First-principles data

rhombohedral Sr2PtCd in R3m was studied in HSE06, where its mean atomic volume equals 37 Å^3/atom. AgVO3 in R-3 was studied in r2SCAN, where its mean atomic volume equals 12 Å^3/atom. Experiment gives AgVO3 (C2/c) a volume of 14.08 Å³/atom (diffraction). Within HSE06, rhombohedral LiIrPb2O6 in R3 is found to have a mean atomic volume of 12 Å^3/atom. monoclinic Ti2WAl2 in C2/m (+2.4% biaxial strain in the (001) plane) was studied in EAM (force field) (remark: doubtful: it relaxed to a cell whose proportions differ from the given one's by over 8%), where its mean atomic volume equals 18 Å^3/atom. Mg6TiO8 in Fm-3m (-1% uniaxial strain along [001]) was studied in rigid-ion Morse (force field), where its mean atomic volume equals 10 Å^3/atom. Within HSE06, trigonal Ba3CaSn2O8 in P-3m1 is found to have a mean atomic volume of 18 Å^3/atom. orthorhombic MgZnHg2SeTe3 in Amm2 was studied in PET-OMat-S (machine-learned potential), where its mean atomic volume equals 32 Å^3/atom. monoclinic TaTi3P4 in C2 (at 12 GPa) was studied in r2SCAN, where its mean atomic volume equals 15 Å^3/atom.